{"compound": "(010) CrPd3Co2O6 surface", "space_group": "C2/m, monoclinic", "system": "12.8 Å thick film", "method": "r2SCAN", "work function [eV]": 4.66}
{"compound": "Co2NiSi6", "space_group": "Immm, orthorhombic", "method": "PBE", "remark": "doubtful: it includes the strain energy of another functional's geometry", "energy of formation [eV per atom]": -0.43}
{"compound": "Ba4Sr", "space_group": "I4/m", "method": "PBEsol", "density of states within about 0.2 eV of the Fermi level [states/eV per atom]": 1.200}
{"compound": "MoSeTe", "space_group": "P-6m2, hexagonal", "method": "PBE0@PBE", "remark": "doubtful: the step to a band edge, which was taken from another method's bands, may not hold here", "calculated widest gap near the Fermi level [eV]": 1.734, "calculated gap between filled and empty levels [eV]": 1.734}
{"compound": "(110) β-manganese pyrovanadate surface", "system": "10.2 Å thick film", "method": "PBE", "mean distance to the nearest neighbour [Å]": 1.795, "distance between the film's outermost nuclei [Å]": 9.500, "shortest distance between two atoms [Å]": 1.718}
{"compound": "NbRu2Al", "space_group": "P4/mmm, tetragonal", "system": "neutral antisite Ru on the Nb sublattice, 32-atom simulation cell, with respect to the elemental phases", "method": "WC", "remark": "doubtful: it includes the strain energy of another functional's geometry", "defect formation energy [eV]": 1.50}
{"compound": "Mg5Au", "space_group": "R32", "system": "neutral Au-on-Mg antisite (next to 3 Au and 9 Mg), 24-atom cell, Mg-rich", "method": "PBE", "defect formation energy [eV]": 0.10}
{"compound": "Bi3SbTe6", "space_group": "Cm, monoclinic", "method": "PBE+D3(BJ)", "mean spacing of the layers [Å]": 10.01}
{"compound": "Eu2SeS", "space_group": "P4/mmm, tetragonal", "method": "PW91", "largest spin moment on one atom [μB]": 6.747}
{"compound": "(100) Pd2Ni3 surface", "space_group": "C2/m, monoclinic", "system": "11.2 Å thick film", "method": "PBEsol", "remark": "doubtful: it includes the strain energy of another functional's geometry", "surface energy [J/m²]": 2.25}
{"compound": "Zr2S2TeSe", "system": "freestanding sheet", "method": "PBE", "lattice constant a [Å]": 3.780, "mean distance to the nearest neighbour [Å]": 2.642, "height between the outermost atoms [Å]": 3.288, "mean distance from Se to its 3 nearest neighbours [Å]": 2.709, "mean distance from Te to its 3 nearest neighbours [Å]": 2.932}
{"compound": "TaSeTe", "space_group": "R3m, rhombohedral", "system": "freestanding sheet, 3 ML", "method": "PBEsol", "calculated band gap [eV]": 0.00}
{"compound": "SnGe2", "space_group": "P3m1, trigonal", "system": "neutral Sn vacancy defect (site 2 of 2), in the germanium-rich limit, using a cell of 24 atoms", "method": "PET-OMat-S (machine-learned potential)", "defect formation energy [eV]": 2.39}
{"compound": "HfTaRu2O8", "space_group": "C2/m", "method": "r2SCAN", "net moment [μB per atom]": 0.25}
{"compound": "Pd2GaSb", "system": "(100)-cut slab, ~7 Å thick, indexed on the ordered crystal's axes, outermost Sb replaced by Bi", "method": "r2SCAN+SOC", "calculated band gap [eV]": 0.00}
{"compound": "FeMoSi2", "system": "(001) film, about 9 Å thick (on the ordered crystal's own axes), with Cr for the outermost Mo", "method": "PBEsol", "net moment [μB per atom]": 0.58}
{"compound": "WMoN2", "space_group": "P3m1, trigonal", "system": "Nb substituting for W (site 2 of 2), 1/8 substitution", "method": "PBE+rVV10L", "density of states within about 0.4 eV of the Fermi level [states/eV per atom]": 0.408}
{"compound": "(11-20) Sn2GeSi surface", "space_group": "R3m, rhombohedral", "system": "8.5 Å thick hydrogen-passivated film", "method": "AM05", "electron affinity [eV]": 3.52}
{"compound": "defect chalcopyrite CdGa2Se4", "space_group": "I-4", "method": "PBE+D3", "remark": "doubtful: it includes the strain energy of another functional's geometry", "energy of formation [eV per atom]": -0.65}
{"compound": "KSb2", "space_group": "C2/m, monoclinic", "method": "PBE", "volume [Å³ per atom]": 39.9}
{"compound": "Pb2Si3Ge5", "space_group": "C2, monoclinic", "method": "PET-MAD-S 1.6 (machine-learned potential)", "shear modulus (Hill average) [GPa]": 35.32, "Young's modulus (Hill average) [GPa]": 88.84, "highest zone-centre vibration of the computed cell [cm⁻¹]": 380.6, "Poisson's ratio (Hill average)": 0.258, "longitudinal speed of sound in a polycrystal [km/s]": 4.346, "transverse speed of sound in a polycrystal [km/s]": 2.483}
{"compound": "InAlBi2", "space_group": "R-3m", "system": "(11-20) surface, 6.4 Å film", "method": "PBE", "surface energy [J/m²]": 0.41}
{"compound": "TaNb3S8", "space_group": "P-3m1", "method": "rVV10", "elastic constant C33 [GPa]": 53.21, "elastic constant C44 [GPa]": 14.38, "highest zone-centre vibration of the computed cell [cm⁻¹]": 370.8, "energy of mixing from TaS2 and NbS2 in the P-3m1 structure [meV/atom]": -2.151, "Poisson's ratio (Hill average)": 0.237}
{"compound": "Cu", "system": "(111) film, about 8 Å thick, with Fe for the outermost Cu", "method": "PBE", "density of states within about 0.2 eV of the Fermi level [states/eV per atom]": 0.998, "spin polarisation near the Fermi level [%]": -60.49, "largest spin moment on one atom [μB]": 2.598}
{"compound": "α-zirconium monosilicide", "space_group": "Pnma, orthorhombic", "system": "Nb substituting for Zr, 25% Nb-doped, under -0.75% (010) epitaxial strain", "method": "PBEsol", "density of states within about 0.4 eV of the Fermi level [states/eV per atom]": 0.399}
{"compound": "CsTaTe3", "space_group": "P63/mmc", "system": "(10-10) surface, 20.7 Å film", "method": "r2SCAN", "remark": "doubtful: it includes the strain energy of another functional's geometry", "surface energy [J/m²]": 0.09}
{"compound": "AlB2-type manganese diboride", "system": "Ti substituting for Mn, 1/8 substitution", "method": "PBE", "lattice constant a [Å]": 2.995, "lattice constant c [Å]": 3.006, "mean distance from the doped site to its 12 nearest neighbours [Å]": 2.308, "change in volume per atom [%]": 1.520}
{"compound": "nickel(II) oxide", "system": "(001)-cut slab, about 8 Å thick, with magnesium in place of the outermost nickel", "method": "WC", "calculated band gap [eV]": 0.00}
{"compound": "(110) gallium phosphide surface", "system": "11.5 Å thick film", "method": "PBE", "ionization potential [eV]": 5.36, "measured": "ionisation energy = 6.01 eV ((110) face)"}
{"compound": "Zr2CN", "space_group": "Pmmm, orthorhombic", "system": "neutral Zr vacancy defect (next to 2 C and 4 N), in-plane biaxial strain of +3%, (100) orientation (pseudocubic {110}), 32-atom simulation cell", "method": "PBEsol", "density of states within about 0.4 eV of the Fermi level [states/eV per atom]": 0.209}
{"compound": "LuSiGeNbO8", "space_group": "I-4m2", "method": "r2SCAN", "transverse speed of sound in a polycrystal [km/s]": 3.992, "elastic Debye temperature [K]": 592.6}
{"compound": "trigonal BaSi2", "space_group": "P-3m1", "system": "K substituting for Ba, 1 in 9", "method": "PBEsol", "density of states within about 0.4 eV of the Fermi level [states/eV per atom]": 0.351}